Q: What does DFT-r2SCAN give for hexagonal vanadium arsenide (VAs) in P6_3/mmc?
A: The bulk resistivity at room temperature is 38.7 uOhm cm.
When VAs (Pnma) is measured, the resistivity is 473 μΩ cm (powder, 300 K, four-lead).